Calculated properties

[PBEsol] alpha-gallium(III) oxide, uniaxial strain ∥ [1-100]: +1.5%, transverse dimensions constant: mean electron mass = 0.22 m_e; vs experimental value: Ga2O3 (alpha (corundum, rhombohedral), R-3c): electron mass = 0.316 m_e (film, along c, infrared ellipsometry)
[PBE+D3(BJ)] ScBi2SbS6 (R3m): mean electron mass = 0.26 m_e
[PBEsol] lithium disilicate (Ccc2), +3% equibiaxial strain in (001): mean electron mass = 0.55 m_e
[rev-vdW-DF2] Mo4SeTe7 (Pm) (remark: doubtful): mean electron mass = 0.53 m_e